Calculated properties

r2SCAN+D3(BJ) run on ZrSn3Se8 [P2/m, No. 10] finished: density of states within about 0.4 eV of the Fermi level = 0.236 states/eV per atom
r²SCAN run on Hf2W3VC6 [P3m1, No. 156] finished: density of states within about 0.4 eV of the Fermi level = 0.385 states/eV per atom
PBEsol+SOC run on VW [Pm-3m] finished: density of states within about 0.4 eV of the Fermi level = 0.893 states/eV per atom
r2SCAN+rVV10 run on Ni6In5Sn [R32, No. 155] finished: density of states within about 0.4 eV of the Fermi level = 0.501 states/eV per atom, energy of mixing from NiSn and NiIn in the P63/mmc structure = -3.519 meV/atom
r²SCAN run on Hf2ZrPd3Zn6 [Imm2, No. 44] finished: density of states within about 0.4 eV of the Fermi level = 0.397 states/eV per atom
optB88-vdW run on ZnWSe4 [C2/c, No. 15], under 3 GPa pressure finished: density of states within about 0.4 eV of the Fermi level = 0.363 states/eV per atom
vdW-DF2 run on Sc4HfTiCo6 [I4/mmm] finished: density of states within about 0.4 eV of the Fermi level = 0.628 states/eV per atom, spin polarisation near the Fermi level = 21.43 %, largest spin moment on one atom = 0.685 μB
HSE06 run on ordered In1.5Al0.5P [Ibam, No. 72], using the Na3AlP2 cell parameters finished: density of states within about 0.4 eV of the Fermi level = 0.322 states/eV per atom
r2SCAN+rVV10 run on W2TiCuAl8 [P312, No. 149] finished: density of states within about 0.4 eV of the Fermi level = 0.510 states/eV per atom
AM05 run on Mn2NiPt9 [P-3m1, No. 164], under biaxial strain of +1.6% in the (0001) plane finished: density of states within about 0.4 eV of the Fermi level = 1.127 states/eV per atom, spin polarisation near the Fermi level = 0.01 %, largest spin moment on one atom = 3.679 μB
GAM run on Pd4Ag [C2/m] finished: density of states within about 0.4 eV of the Fermi level = 1.627 states/eV per atom
HSE12s run on Fe2CoGe [C2/m, No. 12] finished: density of states within about 0.4 eV of the Fermi level = 0.337 states/eV per atom, spin polarisation near the Fermi level = -26.89 %, largest spin moment on one atom = 3.417 μB
PBEsol run on AlNb2MoW2 [C2/m, No. 12] finished: density of states within about 0.4 eV of the Fermi level = 0.763 states/eV per atom, shear modulus (Hill average) = 71.97 GPa, Young's modulus (Hill average) = 195.1 GPa, highest zone-centre vibration of the computed cell = 333.7 cm⁻¹, energy of mixing from AlNb2Mo3 and AlNb2W3 in the Cmmm structure = 10.04 meV/atom, Poisson's ratio (Hill average) = 0.355
OFR2 run on Ti6Nb3NiPd2 [Cmmm] finished: density of states within about 0.4 eV of the Fermi level = 1.028 states/eV per atom
r²SCAN run on WGe5C6 [C222, No. 21], under 12 GPa pressure finished: density of states within about 0.4 eV of the Fermi level = 0.309 states/eV per atom
LDA run on body-centered cubic vanadium finished: density of states within about 0.4 eV of the Fermi level = 1.582 states/eV per atom, shear modulus (Hill average) = 27.24 GPa, Young's modulus (Hill average) = 78.34 GPa, elastic constant C11 = 312.0 GPa, elastic constant C12 = 158.6 GPa, elastic constant C44 = 11.23 GPa; vs experiment: shear modulus = 46.7 GPa (A2), Young's modulus = 127.6 GPa (A2), C11 = 229 GPa (single crystal, 300 K), C12 = 119 GPa (single crystal, 300 K), C44 = 42.6 GPa (single crystal, 300 K)